Pd2GaAl2 [P-3m1], wavelength: 633, thickness: 10 by GGA-PBE → least plasma energy over polarisations 4.66 eV, reflectance at 633 nm 58 %, plasmonic quality −ε1/ε2 at 633 nm 0.21, lightness L* 78, redness a* 1, yellowness b* 7
LiBaAs [P-6m2] by r²SCAN+rVV10, averaged at 300 K → mean hole mass 0.283 mₑ
CaRhSi [Pnma] by r²SCAN → mean absorption of a small sphere in water from 700 to 1350 nm 6.7 μm² per μm³, mean absorption of a small sphere in water from 400 to 700 nm 20.8 μm² per μm³
ZrCuP [Pnma] by GGA-PBEsol → density 7.09 g/cm³, states at Fermi level 0.21 per eV per atom
CsH (caesium hydride) [Cmcm] by r²SCAN → energy of formation -0.23 eV/atom; vs observed: CsH (Fm-3m): formation enthalpy -54.2 kJ/mol (at 298 K, from a table of recommended values)
RuAsP [P2/m] by HSE → calculated least direct gap 1.52 eV
CuInTe2 (copper indium ditelluride) [I-42d] by r²SCAN → energy of formation -0.37 eV/atom; vs observed: formation enthalpy -107.1 kJ/mol
alpha-beryllium dihydride [Ibam], temperature: 300 by r²SCAN → lattice thermal conductivity along c at 300 K by the Boltzmann equation in r2SCAN 18.69 W/(m K)